Crystal	Symmetry	Theory	Result	observed
MgFeF₆	P-1, #2	r2SCAN+U	capacity on filling it with Li 133 mAh/g; mean voltage of filling it with Li 6.42 V	-
LiMnAlF₆	R3, #146	DFT-PBE	largest atomic moment 4.15 μB; magnetisation 0.00 T; lead of parallel spins over the best other order -25 meV per magnetic atom	-
epsilon-TiO	-	DFT-PBEsol	phonon-limited resistivity at 300 K along the best direction 23.67 μΩ cm; ratio of the highest to the lowest resistivity by direction 1.00; phonon-limited resistivity at 77 K by Ziman's formula 1.47 μΩ cm; rise of the phonon-limited resistivity with temperature at 300 K 0.46 % per K; Drude lifetime of the electrons at 300 K 48.8 fs; plasma energy in PBEsol 2.06 eV	-
rock-salt SrS	-	r2SCAN+rVV10	density 3.65 g/cm³; energy above competing phases -387 meV/atom; cohesive energy 5.00 eV/atom	density 3.7 g/cm³ (NaCl type), cohesive energy 212 kcal/mol (0 K)
Li₅AgNb₄O₈	R-3m, #166	DFT (r2SCAN)	volume 10.3 Å³ per atom	-
LiFeF₄	I4₁md, #109	r2SCAN+U	density 3.58 g/cm³	-
Li4GeSe4	I-42m	HSEsol	formation energy -1.02 eV per atom	-
Sr2MnIF5	Immm	hybrid DFT (HSE06)	largest atomic moment 4.27 μB; magnetisation 0.00 T; lead of parallel spins over the best other order -11 meV per magnetic atom	-
LiMnRuBr₆	C2, #5	r2SCAN+U+rVV10	density 4.57 g/cm³; energy above competing phases 47 meV/atom	-
AgFeCl6	P-1	r2SCAN+rVV10	magnetic moment 0.00 μB per atom	-
NaCuPdO₂	Imma, #74	hybrid DFT (HSE06)	theoretical least direct gap 2.70 eV	-
NbPtIn	P4/nmm	DFT (r2SCAN)	density 11.51 g/cm³; energy above competing phases 231 meV/atom; cohesive energy 5.16 eV/atom; states at Fermi level 0.65 per eV per atom	-
La₂Ir₅B₂	R-3m, #166	DFT (r2SCAN)	shear modulus 95 GPa; Young's modulus 248 GPa	-
ZrNF	R-3m	rev-vdW-DF2	theoretical band gap 2.31 eV	-
GdPaO₄	P4/mmm, #123	DFT-PBE	magnetic moment 0.00 μB per atom	-
Zn₃Fe₂O₆	R3m, #160	r2SCAN+U	largest atomic moment 4.06 μB; magnetisation 0.00 T; lead of parallel spins over the best other order -140 meV per magnetic atom	-
Ni₄MnO₅	C2/m, #12	r2SCAN+U	largest atomic moment 4.18 μB; magnetisation 0.00 T; lead of parallel spins over the best other order -100 meV per magnetic atom	-
CsBaCl₃	Pnma, #62	DFT (r2SCAN)	electronic permittivity by r2SCAN 2.65	-
Li₂O₂	P-6m2, #187	G0W0 from HSE06	least direct gap by G0W0 from HSE06 6.90 eV; excess of the least direct gap over the band gap by G0W0 from HSE06 0.61 eV	Li2O2 (P63/mmc): optical gap 3.0 eV (powder, 295 K, UV/Vis diffuse reflectance)
tetragonal WO₃	P4/ncc, #130	DFT-PBE	magnetic moment 0.00 μB per atom	-
Tl₂ZnNiF₆	P4/mmm, #123	r2SCAN+U	magnetic moment 0.00 μB per atom	-
TeOF₂	Pnma, #62	DFT (r2SCAN)	electronic permittivity by r2SCAN 3.53	-
LiClO4	Pnma	DFT (r2SCAN)	formation energy -0.65 eV per atom	formation enthalpy -384 kJ/mol (orthorhombic, 298 K)
Sn2C3Cl4	P-3m1	r2SCAN+rVV10	volume 23.0 Å³ per atom	-